Task: estimate the r²SCAN result for tin difluoride (SnF$_{2}$) (Ama2).
Answer: volume 18.1 Å³/atom
Measurements on SnF2 (P212121) find a volume of 18.11 Å³/atom (diffraction).